Simulation summary

Crystal	Space group	Functional	Remark	Cell volume per atom [Å^3/atom]	measured
K2S3	Cmc21	GGA-PBEsol	-	26.1	volume 27.08 Å³/atom (diffraction)
NaLiNb2O6	R3	MACE-MPA-0 (machine-learned potential)	-	12.6	-
Si3Ge	P-4m2	GGA-PBEsol	-	20.6	-
In2Al3As4Sb	Cm	GGA-PBE	-	27.2	-
Au2CuSn	P4mm	GGA-PBEsol	-	17.3	-
HgP4	P21/c	PET-OMAD-S (machine-learned potential)	-	20.7	-
ZnSnBi2	R3m	GGA-PBE	-	35.8	-
hafnium(IV) carbide (HfC)	Immm	GGA-PBEsol	-	12.2	-
sodium lithium carbonate (NaLiCO3)	C2/m	MACE-MPA-0 (machine-learned potential)	-	11.6	NaLiCO3 (P1): volume 10.78 Å³/atom (295 K, diffraction)
gold (Au)	-	SevenNet-0 (machine-learned potential)	-	18.1	volume 16.88 Å³/atom (293 K, diffraction)
Ga4TeSeS2	Pm	PET-OMAD-S (machine-learned potential)	-	25.6	-
Ca3As2O8	R-3m	SevenNet-l3i5 (machine-learned potential)	-	13.1	-
BaCaNb2O6	P4/mmm	r²SCAN	-	13.3	-
CeCo2Si2	I4/mmm	PET-OMat-S (machine-learned potential)	-	15.2	volume 15.34 Å³/atom (diffraction)
NaAgSc2Se4	P4/mmm	PET-MAD-S 1.6 (machine-learned potential)	-	21.5	-
Ca3La3Cd2	R-3m	SevenNet-l3i5 (machine-learned potential)	-	33.3	-
PtAl	P4/mmm	MEAM (force field)	doubtful: it relaxed to a cell whose proportions differ from the given one's by over 8%	14.0	-
TaWN2	Pmm2	WC	-	10.4	-
Sb2S2Te	C2/m	r²SCAN+rVV10	-	27.0	-
lanthanum lutetium oxide (LaLuO3)	P3m1	PBE+D3	-	14.7	-
alpha-quartz GeO2	P3121	GGA-PBEsol	-	13.1	volume 13.54 Å³/atom (298 K, diffraction)
KNaSb2O6	R3	r²SCAN	-	14.4	-
HfZrTi4V2Si8	Cmmm	GGA-PBE	-	15.0	-
Mg3ZnHg2O6	C2	MACE-MPA-0 (machine-learned potential)	-	14.1	-